DFT results

Zr4TiN5 [C2/m], biaxial ε∥ = -1.5%, (001) plane by DFT-PBE => volume per atom 11 A^3/atom
wurtzite AlSb [P63mc], -0.5% biaxial strain in the (11-20) plane by DFT-PBE => orientationally averaged effective hole mass (harmonic average) 0.207 m0, energy difference ΔE with respect to the unstrained lattice 0.518 meV atom⁻¹, average in-plane normal stress (+ tensile, − compressive) -0.520 GPa; vs measured: unstrained AlSb (F-43m): hole mass 0.39 m_e
V2W3N5 [P-6m2] by rSCAN => electronic density of states near the Fermi level (within about 0.2 eV) 0.364 states/eV per atom
MgCd2STe2 [Imm2], +3% biaxial strain in the (100) plane, other dimensions held by DFT-PBE (remark: without LO-TO splitting) => highest-frequency Γ mode without LO–TO splitting 258 cm-1
In2PAs [I-42d], biaxial ε∥ = +0.8%, (100) plane by DFT-HSE06 => calculated electronic band gap 0.6 eV
W4CoCu [R-3m] by PET-OMat-S (machine-learned potential) => volume per atom 16 A^3/atom
fluorite-type CoSi2, at 12 gigapascals by DFT-PBE => volume per atom 12 A^3/atom; vs measured: CoSi2 (Fm-3m) at ambient pressure: volume 12.87 Å³/atom (diffraction)
MgZnSe2 [P-4m2] by DFT-PBEsol => volumetric mass density 4.237 g/cm^3, mean NN distance 2.484 Å, lattice parameter a 4.080 Å, cell parameter along the c axis 5.829 Å, mean distance between the selenium site and the 4 closest atoms 2.508 Å
CaAl2Ge2 [P-3m1] by WC => electronic density of states near the Fermi level (within about 0.2 eV) 0.119 states/eV per atom
Cd4HgTe5 [R3m] by r²SCANh => calculated electronic band gap 1.1 eV; vs measured: Cd4HgTe5 (alloy, F-43m): band gap 1.05 eV (300 K, optical transmission)
LiInSn2O6 [Pmm2], -1.5% biaxial strain in the (001) plane, other dimensions held by DFT-PBEsol => mean NN distance 1.987 Å, minimum distance from O to its nearest neighbors 1.901 Å, longest O–X distance (X = first-shell neighbor) 2.277 Å
NbW2Mo2 [Cm], biaxial ε∥ = +1.2%, (001) plane by PET-MAD-S 1.6 (machine-learned potential) => energy difference ΔE with respect to the unstrained lattice 4.904 meV atom⁻¹, average in-plane normal stress (+ tensile, − compressive) 4.041 GPa